DFT results

Cu2SnTe3 in Imm2 | LAK | computed energy gap 0.0 eV
Nb2Al in I4/mmm, tetragonal | rev-vdW-DF2 | computed energy gap 0.0 eV [experiment: Nb2Al (phase not stated): band gap = 0 eV (metallic, no gap)]
CdSnO3 in P21/m, -0.75% uniaxial strain along [010] | HSE | computed energy gap 2.4 eV [experiment: unstrained CdSnO3 (perovskite): band gap = 3.0 eV]
WN2 in P-6m2, -1.2% biaxial strain in the (10-10) plane | N12-SX | computed energy gap 1.7 eV
MoAgZn2 in P4/mmm, tetragonal | HSE12s | computed energy gap 0.0 eV
Li4In3Ga in P4/mmm, tetragonal | HSE | computed energy gap 0.0 eV
Zr4InGa in C2/m, monoclinic | r²SCAN | computed energy gap 0.0 eV
Cd2Ge2P3As in C2, monoclinic | GGA-PBEsol | computed energy gap 0.5 eV
NaCl-type calcium selenide, uniaxial strain ∥ [111]: +0.5% | DD-RSH-CAM | computed energy gap 3.5 eV [experiment: unstrained CaSe (NaCl type, Fm-3m): band gap = 3.85 eV (single crystal, 2 K, indirect, X conduction band to Gamma valence band)]
Sr2Mn2OTe2F2 in I4/mmm, tetragonal, uniaxial strain ∥ [110]: -1.5% | EV93 | computed energy gap 0.6 eV
TiSn2S3Se3 in P3m1 | LDA (remark: doubtful: the gap is so narrow that the bands may be crossed or inverted) | computed energy gap 0.1 eV
CuZnHgBS4 in I-4 | GGA-PBEsol | computed energy gap 0.8 eV
AuGaTe2 in I-42d, on the lattice of AuInTe2 | GGA-PBEsol | computed energy gap 0.0 eV
Hf3Se4Te2 in P-3m1, trigonal | SCAN+rVV10 | computed energy gap 0.0 eV
BaCaS2 in R-3m, rhombohedral | DD-PBE0 | computed energy gap 3.5 eV
Rb2PbZnF6 in Fm-3m, cubic | DD-PBE0 | computed energy gap 7.5 eV
CoCuAl2 in Imm2 | HSE12s (remark: doubtful: it relaxed to a cell whose proportions differ from the given one's by over 8%) | computed energy gap 0.0 eV
Hf2Zr2N3 in I4/mmm, tetragonal | GGA-PBEsol | computed energy gap 0.0 eV
Zr3In3Al2 in P-62m, hexagonal, constrained to the Ti3In3Al2 lattice | HSE | computed energy gap 0.0 eV
Zr2MnFeRu4 in I4/mmm, tetragonal | r2SCAN+rVV10 | computed energy gap 0.0 eV
Ga3BP3As in Amm2, orthorhombic, constrained to the Ga3BP3Sb lattice | HSE | computed energy gap 1.6 eV
Bi4Sb2S3 in P-3m1, trigonal | optB88-vdW | computed energy gap 0.3 eV
Cu2SiS3 in Imm2 | PBEsol+D3 | computed energy gap 0.2 eV [experiment: Cu2SiS3 (Cc): band gap = 2.56 eV (powder)]
VCr3B2 in Fmm2, +1.6% uniaxial strain along [001] | HSE | computed energy gap 0.0 eV